First-principles data

Task: estimate the HSEsol result for a nanosheet of bulk Janus 3R-MoSSe (2L).
Answer: calculated bandgap 1.42 eV
Experimentally, MoSSe (P3m1) has an optical gap of 1.68 eV (film, 1 layer, photoluminescence).

Q: What does GW (G0W0@PBEsol) give for NaCl (space group I4/mmm)?
A: The calculated bandgap is 7.68 eV.
Experiment gives NaCl (phase not stated) a band gap of 8.5 eV (approximate, exciton absorption not clearly separated, optical absorption).

Task: estimate the r²SCAN result for TiPtSiGe(100) surface (space group Pmn2₁) (3.6 Å thin film) (remark: doubtful: the gap is so narrow that the bands may be crossed or inverted).
Answer: calculated bandgap 0.02 eV

Task: estimate the r²SCAN+D3(BJ) result for the (001) surface of Al2Cu (space group Immm) (12.4 Å film).
Answer: calculated bandgap 0.00 eV
As measured, bulk Al2Cu (Al2Cu type, I4/mcm) has a band gap of 0 eV (a metal, no gap).

Q: What does GGA-PBE give for In₂CO (space group R3m)?
A: The calculated bandgap is 0.00 eV.

Task: estimate the HSE result for ScGe₂SbS₅ (space group P3m1).
Answer: calculated bandgap 1.18 eV

Task: estimate the PBE+SOC result for a (101) thin film of RuNi (t_film ≈ 8 Å, surface ∥ parent {111}_cubic, outermost Ni → Cu).
Answer: calculated bandgap 0.00 eV

Task: estimate the r²SCAN result for TiVO₄(010) surface (space group Cmmm) (9.7 Å thin film).
Answer: calculated bandgap 0.00 eV

Task: estimate the HSE result for Be₃ZnS₂Te₂(112̄0) surface (space group R3m) (7.7 Å thin film).
Answer: calculated bandgap 3.01 eV

Q: What does HSE06@PBE give for WMo3Te6S2 (space group Pm)?
A: The calculated bandgap is 1.07 eV.

Q: What does r²SCAN give for Ni₂Al₅(112̄0) surface (space group R3̄m) (5.7 Å thin film)?
A: The calculated bandgap is 0.00 eV.

Task: estimate the HSE06@PBE result for GeS (space group R3m).
Answer: calculated bandgap 0.57 eV
As measured, GeS (phase not stated) has a band gap of 1.65 eV (indirect, bulk).

Q: What does HSE give for a nanosheet of Sb₂Se₂Te (space group R3m) (1L)?
A: The calculated bandgap is 1.10 eV.

Q: What does GGA-PBE give for CoPd (space group R3̄m)?
A: The calculated bandgap is 0.00 eV.
When Pd0.5Co0.5 (alloy) is measured, the band gap is 0 eV (metallic, no gap).

Q: What does HSE06@PBE give for the (11-20) surface of Na2Li2TeSe (space group R3m) (7.1 Å film)?
A: The calculated bandgap is 2.95 eV.

Q: What does HSEsol give for InSc₃Al₂N₆ (space group Cm)?
A: The calculated bandgap is 3.45 eV.

Q: What does HSE give for a (110) film of Mg2Si (about 11 Å thick, with Be for the outermost Mg) (remark: doubtful: the step to a band edge, which was taken from another method's bands, may not hold here)?
A: The calculated bandgap is 0.00 eV.

Task: estimate the HSE06@PBE result for ordered Cd₂Sn₀.₅Si₀.₅O₄ (space group C2/m).
Answer: calculated bandgap 1.81 eV

Q: What does HSE give for ordered MgS₀.₅Se₀.₅(112̄0) surface (space group P3m1) (4.1 Å thin film)?
A: The calculated bandgap is 3.85 eV.

Q: What does r²SCAN+D4 give for ordered In₀.₅Ga₀.₅Sb(100) surface (space group Pmn2₁) (8.9 Å thin film)?
A: The calculated bandgap is 1.20 eV.
In the lab, bulk In0.5Ga0.5Sb (alloy, F-43m) shows a band gap of 0.43 eV.

Q: What does r²SCAN give for Na₃ScCl₆(010) surface (space group P2₁/c) (7.2 Å thin film)?
A: The calculated bandgap is 4.10 eV.

Task: estimate the GGA-PBEsol result for ordered Ba₀.₅Sr₀.₅TiO₃ (space group Fm3̄m).
Answer: calculated bandgap 1.72 eV
In experiments on Ba0.5Sr0.5TiO3 (alloy, Pm-3m), the optical gap is 3.2 eV (film, spin-coated at 8000 rpm on Si(100), annealed 850 C, reflectance Tauc plot).

Task: estimate the HSE06@PBE result for ordered GaTe₀.₃₇₅Se₀.₃₇₅S₀.₂₅ (space group Pm).
Answer: calculated bandgap 1.35 eV

Q: What does PBE+D3(BJ) give for Al₂AsBi(112̄0) surface (space group R3m) (8.5 Å thin film)?
A: The calculated bandgap is 0.65 eV.

Task: estimate the HSE06@PBE result for the (100) surface of InGaP2 (space group Pmn21) (4.0 Å film).
Answer: calculated bandgap 2.70 eV
In experiments on bulk Ga0.5In0.5P (alloy, F-43m), the band gap is 1.9 eV (298 K, direct, random alloy (disordered Ga/In)).

Q: What does HSE06@PBE give for Nb₂O₅(010) surface (space group Pmmn) (19.3 Å thin film)?
A: The calculated bandgap is 3.17 eV.
Experimentally, bulk Nb2O5 (U3O8 type) has a band gap of 3.3 eV.

Q: What does DFT-LDA give for WSeTe (space group P6₃mc)?
A: The calculated bandgap is 0.73 eV.

Q: What does non-SCC DFTB+LJ (tight binding) give for the (110) facet of cubic diamond (C) (H-passivated thin film, t = 10.1 Å)?
A: The calculated bandgap is 8.06 eV.
In the lab, bulk C (diamond, Fd-3m) shows a band gap of 5.47 eV (300 K).

Task: estimate the r²SCAN result for PtPdSi(101̄0) surface (space group P6̄2m) (22.4 Å thin film).
Answer: calculated bandgap 0.00 eV

Q: What does r²SCAN give for VMoC(100) surface (space group I4̄m2) (4.2 Å thin film)?
A: The calculated bandgap is 0.00 eV.
As measured, bulk VMoC (hexagonal) has a band gap of 0 eV (a metal, no gap).

Task: estimate the HSE06@PBE result for a nanosheet of Sb₂SSeTe (space group R3m) (1L).
Answer: calculated bandgap 1.26 eV

Task: estimate the PBE+D3(BJ) result for cubic BAs(110) surface (space group F4̄3m) (15.3 Å thin film).
Answer: calculated bandgap 0.37 eV
In experiments on BAs (cubic, F-43m), the band gap is 2.1 eV (single crystal, (110) face, approximate, interior of cleaved surface, p-type, possible tip-induced band bending, scanning tunnelling spectroscopy).